Calculations on monoclinic ordered Hf₁.₅Zr₁.₅CN (Pm) (periodic 2/2 multilayer) with PET-OMat-S (machine-learned potential) yield a volume of 14.8 Å³/atom.

Calculations on Sc2TaVAl2As2 (Pm) (2 + 2 superlattice) with DFT-PBEsol yield a volume of 16.7 Å³/atom.

Calculations on hexagonal ordered Zr₂CSe₀.₅S₀.₅ (P6̄m2) (periodic 1/1 multilayer) with DFT (LDA) yield a volume of 15.2 Å³/atom.

Calculations on Be2YNbSi2 (P-3m1) with PET-OMAD-S (machine-learned potential) yield a volume of 14.6 Å³/atom.

Calculations on hexagonal TiMoN₂ (P6̄m2) with DFT-PBEsol yield a volume of 9.7 Å³/atom.

Calculations on trigonal NaBiTe₂ (P3m1) with DFT-r2SCAN yield a volume of 41.2 Å³/atom.

With DFT-PBE, we obtain for tetragonal CuNi (P4/nmm) (periodic 2/2 multilayer) a volume of 11.4 Å³/atom.

Calculations on WMoCo6 (P-6m2) with DFT-PBE yield a volume of 11.5 Å³/atom.

With MS2, we obtain for HgPbMg2Se4 (P3m1) (3 + 3 superlattice) a volume of 29.8 Å³/atom.

Calculations on trigonal NbWTa₂S₃Te₃Se₂ (P3m1) (periodic 1/1 multilayer) with rVV10 yield a volume of 23.3 Å³/atom.

With DFT-PBE, we obtain for hexagonal ordered Hf₀.₅Zr₀.₅N (P6̄m2) a volume of 11.9 Å³/atom.

With DFT-PBE, we obtain for monoclinic ordered Al₀.₅In₀.₅N (Cm) a volume of 13.1 Å³/atom.

With PET-OMAD-S (machine-learned potential), we obtain for tetragonal ordered Rb₀.₅K₀.₅Cl (P4/mmm) (periodic 2/2 multilayer) a volume of 27.7 Å³/atom.

Calculations on monoclinic ScVAlAs (Pm) with DFT-PBEsol yield a volume of 16.3 Å³/atom.

With PBE+D3(BJ), we obtain for ZnO (P4/nmm) a volume of 13.4 Å³/atom. As measured, ZnO (P63mc) has a volume of 11.90 Å³/atom (298 K, diffraction).

With DFT-PBE, we obtain for tetragonal BaCdBiF (P4/nmm) a volume of 27.7 Å³/atom.

With SevenNet-0 (machine-learned potential), we obtain for trigonal CrMoN₂ (P3m1) (periodic 2/2 multilayer) a volume of 9.7 Å³/atom.

With CHGNet 0.3.0 (machine-learned potential), we obtain for tetragonal ordered CdTe₀.₅Se₀.₅ (P4/mmm) (periodic 1/1 multilayer) a volume of 26.6 Å³/atom.

Calculations on tetragonal MnCoPtNi (P4mm) with DFT-PBEsol yield a volume of 12.3 Å³/atom.

Calculations on CaMg2Sb2 (P-3m1) with WC yield a volume of 27.8 Å³/atom. In the lab, it shows a volume of 28.51 Å³/atom (diffraction).

Calculations on SrNaIn2 (Fm-3m) with PET-OMat-S (machine-learned potential) yield a volume of 30.3 Å³/atom.

With PET-OMAD-S (machine-learned potential), we obtain for orthorhombic ordered In₀.₅Ga₀.₅As₀.₅P₀.₅ (Pmm2) (periodic 3/3 multilayer) a volume of 24.0 Å³/atom.

Calculations on paraelectric LiTaO₃ with DFT-r2SCAN yield a volume of 10.6 Å³/atom. In the lab, LiTaO3 (R3c) shows a volume of 10.56 Å³/atom (diffraction).

With MACE-MPA-0 (machine-learned potential), we obtain for FePdNiPt (P4/mmm) (2 + 2 superlattice) a volume of 13.8 Å³/atom.

Calculations on monoclinic ordered In₀.₂₅Ga₀.₂₅Al₀.₅As₀.₂₅P₀.₅Sb₀.₂₅ (Pm) (periodic 2/2 multilayer) with DFT-PBEsol yield a volume of 24.2 Å³/atom.

With optB86b-vdW, we obtain for CuAu-ordered In₀.₅Ga₀.₅Sb (P4̄m2) (periodic 1/1 multilayer) a volume of 32.4 Å³/atom.

With DFT-PBE, we obtain for CuIr (P4/mmm) (3 + 3 superlattice) a volume of 13.3 Å³/atom.

With PET-OMAD-S (machine-learned potential), we obtain for tetragonal ordered Al₀.₅Ga₀.₅P (P4̄m2) (periodic 4/4 multilayer) a volume of 20.3 Å³/atom.

With optB86b-vdW, we obtain for hexagonal FeNiGe (P6₃/mmc) a volume of 12.0 Å³/atom.

Calculations on GaSb with PET-OMAD-S (machine-learned potential) yield a volume of 28.5 Å³/atom.

With PET-MAD-S 1.6 (machine-learned potential), we obtain for orthorhombic ordered Hf₀.₅Ti₀.₅TaN₂ (Pmm2) (periodic 2/2 multilayer) a volume of 10.5 Å³/atom.

Calculations on hexagonal Ba₂AgAuBi₂ (P6̄m2) (periodic 1/1 multilayer) with RPBE yield a volume of 35.4 Å³/atom.